MgNiIn2 (space group Cmcm) was studied in r2SCAN, where its volume equals 19.1 Å³ per atom.
Within r2SCAN, AgTi8P4S8 (space group R-3m) is found to have a volume of 18.3 Å³ per atom.
Experiment gives RhAs (Pnma) a volume of 15.09 Å³/atom (diffraction). cherepanovite (RhAs) was studied in LDA, where its volume equals 15.0 Å³ per atom.
In(SeO4)(OH) (space group P-1) was studied in HSE06+D3, where its volume equals 13.1 Å³ per atom.
CsOs12Si10Sb2 (space group P4/mmm) was studied in r2SCAN, where its volume equals 15.9 Å³ per atom.
NdOsGeSi2 (space group I4mm) was studied in r2SCAN, where its volume equals 18.5 Å³ per atom.
Within r2SCAN, La2Ti3O9 (space group P2/m) is found to have a volume of 12.5 Å³ per atom.
MnTiF8 (space group C2/m) was studied in r2SCAN+rVV10, where its volume equals 11.8 Å³ per atom.
Sr3SnO (space group P6_3/mmc) was studied in r2SCAN, where its volume equals 27.6 Å³ per atom.
Within r2SCAN+rVV10, Ti20S21 (space group Pmm2) is found to have a volume of 15.0 Å³ per atom.
Within r2SCAN, AcTiGe3 (space group P63/mmc) is found to have a volume of 21.5 Å³ per atom.
Ca3V2H4Si2O8 (space group I-42d) was studied in r2SCAN, where its volume equals 11.4 Å³ per atom.
In experiments on Pt2Ga3 (P-3m1), the volume is 15.95 Å³/atom (diffraction). Within r2SCAN, Pt2Ga3 (space group P-3m1) is found to have a volume of 16.4 Å³ per atom.
Within r2SCAN, Mg2Zn2Ta2O9 (space group P-3c1) is found to have a volume of 10.8 Å³ per atom.
Within HSE06, Li2CuAlSiS5 (space group C222_1) is found to have a volume of 19.0 Å³ per atom.
AgZn2AlSe4 (space group I-42m) was studied in r2SCAN, where its volume equals 23.7 Å³ per atom.
Nb2WMoO11 (space group P2_1/m) was studied in r2SCAN+rVV10, where its volume equals 13.0 Å³ per atom.
In the lab, AgNiO2 (R-3m) shows a volume of 11.45 Å³/atom (diffraction). AgNiO2 (space group P21/m) was studied in r2SCAN, where its volume equals 11.5 Å³ per atom.
Experiment gives RbHgF3 (Pm-3m) a volume of 17.86 Å³/atom (diffraction). RbHgF3 (space group P6_3cm) was studied in HSE06, where its volume equals 21.5 Å³ per atom.
CaBeSi2C3 (space group P63/mmc) was studied in r2SCAN, where its volume equals 10.6 Å³ per atom.
Experiment gives SiC (R3m) a volume of 10.33 Å³/atom (diffraction). SiC (space group Pa-3) was studied in r2SCAN, where its volume equals 10.0 Å³ per atom.
Within r2SCAN, Zr5Al2C3 (space group R-3m) is found to have a volume of 16.6 Å³ per atom.
Within r2SCAN+rVV10, Cs2Li2BeAl2As4 (space group Ibam) is found to have a volume of 24.1 Å³ per atom.
HgZn3Ga4Sb4Te4 (space group Cm) (no spin) was studied in r2SCAN+rVV10, where its volume equals 29.1 Å³ per atom.